Computed values

Q: What does HSE06 give for tetragonal strontium calcium sulfide (SrCa3S4) (space group P4/mmm)?
A: The C13 is 23.01 GPa, the C33 is 126.7 GPa, the C44 is 32.97 GPa, the ν_VRH is 0.221, the polycrystalline P-wave velocity is 6.187 km s⁻¹ and the polycrystalline transverse sound velocity is 3.705 km s⁻¹.

Task: estimate the PET-OMat-S (machine-learned potential) result for trigonal BaAl2Ge2O8 (space group P-3).
Answer: lowest optical-branch frequency at the BZ center (negative for an imaginary mode) 76.17 cm^-1, direction-averaged lattice contribution to the thermal conductivity at room temperature 3.079 W m-1 K-1, lattice thermal conductivity perpendicular to the c axis at room temperature 3.506 W m-1 K-1, c-axis κ_lat at room temperature 2.224 W m-1 K-1 and Tr(κ_L)/3 at room temperature with zero isotopic mass variance 3.092 W m-1 K-1

Task: estimate the PET-OMat-S (machine-learned potential) result for WC-type ZrTe (+1.6% biaxial strain parallel to (10-10)) (remark: without LO-TO splitting).
Answer: highest-frequency Γ mode without LO–TO splitting 196 cm^-1

Q: What does PBEsol give for tetragonal GaB2N2P (space group I-4m2) (remark: doubtful)?
A: The static dielectric constant is 11.8.

Task: estimate the MACE-MPA-0+D3(BJ) (machine-learned potential) result for monoclinic potassium scandium indium oxide (K2ScInO4) (space group P2/m).
Answer: enthalpy of formation -2.39 eV per atom

Task: estimate the LDA result for KSnSe3 (space group P-1).
Answer: conduction-band effective mass 0.43 m_e

Q: What does optB88-vdW give for tetragonal WAl intermetallic (space group P4/nmm)?
A: The near-Fermi-level density of states (DOS, window half-width ≈ 0.4 eV) is 0.503 states/eV per atom.

Task: estimate the r2SCAN result for Ru3Zn (space group P4/mmm).
Answer: lowest optical-branch frequency at the BZ center (negative for an imaginary mode) 146.2 cm^-1

Task: estimate the PBEsol result for trigonal zirconium hafnium niobium nitride (ZrHfNb2N4) (space group P3m1).
Answer: calculated band gap 0.00 eV

Task: estimate the HSE06 result for Cu2CdSiSe4 (space group Pmn21) (+1% uniaxial strain along [010]).
Answer: cell volume per atom 22.9 Å³/atom

Q: What does PET-MAD-S 1.6 (machine-learned potential) give for chalcopyrite ZnSnN2 (+1% biaxial strain parallel to (001)) (remark: without LO-TO splitting)?
A: The highest-frequency Γ mode without LO–TO splitting is 647 cm^-1.

Task: estimate the r2SCAN+D3(BJ) result for γ-H4NBr (space group P4/nmm) (ε_[100] = +1.5%, uniaxial).
Answer: cell volume per atom 10.9 Å³/atom
In experiments on unstrained H4NBr (P4/nmm), the volume is 11.70 Å³/atom (diffraction).

Task: estimate the PBEsol result for cubic platinum zinc silver antimonide (PtZnAgSb) (space group F-43m) (remark: without LO-TO splitting).
Answer: highest-frequency Γ mode without LO–TO splitting 121 cm^-1

Task: estimate the PBEsol result for orthorhombic Ti3Nb intermetallic (space group Amm2).
Answer: enthalpy of formation 0.04 eV per atom

Task: estimate the HSE06 result for tetragonal ZrWGe2Si2 (space group P4mm) (remark: doubtful: it includes the strain energy of another functional's geometry).
Answer: enthalpy of formation -0.26 eV per atom

Task: estimate the LDA result for Na3Sr3AsSb2 (space group P-62m).
Answer: calculated band gap 0.81 eV